GGA-PBEsol run on LuScTa2O8 in P2, no. 3, uniaxial [001] strain of -3%, laterally clamped finished: computed smallest direct gap = 4.272 eV
HSE06@PBE run on InGa4BN6 in P3m1, no. 156 finished: computed smallest direct gap = 2.009 eV
LDA+U run on ordered PbHf0.5Ti0.5O3 in Fm-3m, no. 225, +1.2% [110] uniaxial strain finished: computed smallest direct gap = 2.400 eV
PBE+D3(BJ) run on In2B4N3P3 in Amm2, no. 38 finished: computed smallest direct gap = 0.552 eV
GGA-PBEsol run on ordered Hf0.4Zr0.2Ti0.4S2, 2D form, uniaxial ΔL/L_0 = -0.5% along the in-plane direction orthogonal to a shortest lattice vector finished: computed smallest direct gap = 0.875 eV
revPBE run on LuYTa2O8 in P2, no. 3 finished: computed smallest direct gap = 4.410 eV
GGA-PBE run on cubic Ba2BiTaO6 in Fm-3m, no. 225, +1.6% biaxial strain parallel to (001), zero out-of-plane strain finished: computed smallest direct gap = 2.740 eV [experiment: Ba2BiTaO6 (R-3): band gap = 3.2 eV (film, 40 nm, optical absorption)]
HSE06@PBE run on galena (PbS) in Fm-3m, +1% biaxial strain in the (001) plane, other dimensions held finished: computed smallest direct gap = 0.931 eV [experiment: unstrained PbS (rocksalt, Fm-3m): smallest direct gap = 0.41 eV (300 K, direct)]
HSE run on Cd3S2Se in P3m1, no. 156 finished: computed smallest direct gap = 1.705 eV
GLLB-SC run on ordered ZnS0.75Te0.25 in Cm, no. 8, biaxial ε_∥ = -3%, (001) plane finished: computed smallest direct gap = 1.520 eV
r²SCAN run on tetragonal Ruddlesden-Popper Sr3Hf2O7 finished: computed smallest direct gap = 4.484 eV
HSE06@PBE run on β-GaS finished: computed smallest direct gap = 2.555 eV [experiment: smallest direct gap = 3.05 eV]
GLLB-SC run on SrHfO3 in P4/mbm, no. 127 finished: computed smallest direct gap = 6.909 eV [experiment: SrHfO3 (Pnma): band gap = 6.1 eV (film, spectroscopic ellipsometry)]
HSE06@PBE run on Mo2SeS3, sheet, +1.6% uniaxial strain along a shortest lattice vector finished: computed smallest direct gap = 2.168 eV
HSE06@PBE run on ordered Hf0.5Zr0.5Cl4 in P2, no. 3 finished: computed smallest direct gap = 5.232 eV
GGA-PBE run on ordered Na0.6Li0.4F in R-3m, no. 166 finished: computed smallest direct gap = 6.950 eV
GGA-PBE run on Ge3Si in P-4m2 finished: computed smallest direct gap = 0.405 eV
HSE06@PBE run on MgZn5O6 in R3, +2% biaxial strain in the (0001) plane, other dimensions held finished: computed smallest direct gap = 2.729 eV
GLLB-SC run on WS2, 2D form, in-plane ε_xx = ε_yy = +1.5% finished: computed smallest direct gap = 2.388 eV
HSE06@PBE run on ordered K0.5Li0.5O in P6_3/mmc, no. 194 finished: computed smallest direct gap = 4.785 eV
revPBE+D3(BJ) run on RbBr in P6_3/mmc, no. 194 finished: computed smallest direct gap = 4.245 eV [experiment: RbBr (Fm-3m): band gap = 7.7 eV (single crystal)]
GGA-PBE run on rh-In2O3, biaxial ε_∥ = -1%, (0001) plane finished: computed smallest direct gap = 1.063 eV [experiment: unstrained In2O3 (Ia-3): band gap = 2.6 eV]
HSE06@PBE run on In3Al3PAs5 in P3m1, no. 156, biaxial ε_∥ = +1.5%, (0001) plane finished: computed smallest direct gap = 1.310 eV
HSE06@PBE run on ordered Hf1.5Zr1.5N2O3 in Cm, no. 8 finished: computed smallest direct gap = 4.470 eV
PBE+D3+SOC run on AlBN2 in P-6m2, no. 187 finished: computed smallest direct gap = 2.347 eV
GW (G0W0 from PBE) run on TiSiC2 in P63mc finished: computed smallest direct gap = 1.724 eV
r²SCAN run on ordered Mg0.25Cd0.5Zn0.25Te in Cm, no. 8, applied [100]–[010] shear of +4.5% finished: computed smallest direct gap = 1.570 eV
GGA-PBE run on CdZn3S4 in P-43m finished: computed smallest direct gap = 1.847 eV [experiment: Cd0.25Zn0.75S (alloy, P63mc): band gap = 3.2 eV (film, optical absorption)]
GGA-PBE run on InAlPSb in R3m, on the lattice of InGaPSb (remark: doubtful: the gap is so narrow that the bands may be crossed or inverted) finished: computed smallest direct gap = 0.078 eV
GGA-PBE run on AlBAs2, 2D form finished: computed smallest direct gap = 1.562 eV
PBE+D3(BJ) run on wurtzite CdSe, in the CdS lattice finished: computed smallest direct gap = 0.897 eV [experiment: unstrained CdSe (P63mc): band gap = 1.74 eV (300 K)]
GGA-PBEsol run on WMoO6 in P6/mmm finished: computed smallest direct gap = 0.231 eV